In experiments on unstrained GaSe (P63/mmc), the volume is 24.24 Å³/atom (diffraction). At the PET-OMat-S+D3(BJ) (machine-learned potential) level, γ′-gallium monoselenide (-4.5% biaxial strain in the (0001) plane) shows a volume of 23 Å^3/atom.
At the GAM level, trigonal Pt3Ge2 (P-3m1) (remark: doubtful: the cells may differ in a second way, such as a distortion that only some of them made, so their differences needn't come from the stated change) shows a N(E) within ~0.2 eV of EF of 0.454 states/eV per atom.
According to SG4, Cu3PO4 (P-3m1) (remark: doubtful) has a hole effective mass (harmonic mean over directions) of 2.412 m₀.
At the GGA-PBEsol level, CdHgZnTe3 (Pmm2) shows a θD from the mean sound velocity of 167.6 K.
At the r²SCAN level, orthorhombic ordered FrRb3Te0.5Se1.5 (Fmm2) shows an E_f of -1.2 eV/atom.
At the HSE03 level, Fr2AgGaF6 (Fm-3m) shows a conduction-band effective mass of 0.43 m₀.
At the r2SCAN+rVV10 level, tetragonal SnPt6Ta (P4/mmm) shows a volume of 16 Å^3/atom.
According to PET-OMAD-S (machine-learned potential), cubic NbIn3S4 (I-43m) has a volume of 26 Å^3/atom.
According to vdW-DF2, orthorhombic ordered Sn0.125Ge0.625Si0.25 (Cmm2) (+4.5% biaxial strain in the (001) plane) has a N(E) within ~0.2 eV of EF of 0.091 states/eV per atom, a strain energy of 26.16 meV atom⁻¹ and a mean biaxial stress (tension positive) of 3.323 GPa.
At the PET-OMat-S+D3(BJ) (machine-learned potential) level, Li3Zr3Pd2PtGa3 (Imm2) shows a Voigt–Reuss–Hill shear modulus of 64.66 GPa, a Young's modulus (Voigt–Reuss–Hill average) of 166.3 GPa, a maximum zone-centre vibrational frequency of the computational cell of 417.7 1/cm, an alloy formation enthalpy from the F-43m parent compounds LiZrPtGa and LiZrPdGa of -0.264 meV atom⁻¹, an isotropic Poisson ratio (VRH) of 0.286 and a longitudinal wave velocity of the polycrystalline aggregate of 5.116 km/s.
At the r2SCAN+rVV10 level, orthorhombic VTaNb (Imma) shows a volume of 17 Å^3/atom.
According to r²SCAN, YWO4 (Cmmm) (-3% biaxial strain in the (001) plane) has a volume of 12 Å^3/atom.
At the HSE level, hexagonal Nb5WC6 (P-6m2) shows a calculated Eg of 0.0 eV.
According to r²SCAN, Sn3Ge8Si (P3m1) has a volume of 26 Å^3/atom.
According to PET-OMat-S (machine-learned potential), tetragonal ZnRuHf2 (P4/mmm) has a compression modulus of 142 GPa.
According to PET-OMat-S (machine-learned potential), TiNi4Ga (F-43m) (remark: without LO-TO splitting) has a highest-frequency Γ mode without LO–TO splitting of 419 1/cm.
According to GGA-PBEsol, rhombohedral Pb3Mg2S5 (R-3m) has a Voigt–Reuss–Hill shear modulus of 34.21 GPa, a Young's modulus (Voigt–Reuss–Hill average) of 87.46 GPa, a single-crystal elastic constant C11 of 100.2 GPa, a single-crystal elastic constant C12 of 42.47 GPa and a single-crystal elastic constant C13 of 49.19 GPa.
According to r²SCAN, SnSi3 (P-6m2) (on the lattice of GeSi3) has a mean nearest-neighbor separation of 2.326 Å and a ⟨d⟩ from the Sn site to its 4 NNs of 2.456 Å.
According to GGA-PBEsol, orthorhombic YHfB4 (Pmmm) has a compression modulus of 214 GPa.
At the LDA level, monoclinic ordered Al0.75Ga0.25P0.5Sb0.5 (Pm) shows a calculated Eg of 0.8 eV.
According to GGA-PBEsol, orthorhombic copper germanium selenide (+1% biaxial strain in the (010) plane) has a N(E) within ~0.2 eV of EF of 0.170 states/eV per atom, a strain energy of 1.710 meV atom⁻¹ and a mean biaxial stress (tension positive) of 1.260 GPa.
At the DD-r2SCANH level, Fr6Se2IBr (P-6m2) shows a calculated Eg of 3.3 eV.
At the GGA-PBEsol level, monoclinic ordered MgSiP0.5Sb0.5As (C2) (+3% biaxial strain in the (001) plane, other dimensions held) (remark: doubtful) shows a mean clamped-ion dielectric constant of 11.35 and a directionally averaged long-wavelength refractive index of 3.370.
According to optB88-vdW, orthorhombic Mg3SnSeTe3 (Pmm2) has a conduction-band effective mass of 0.53 m₀.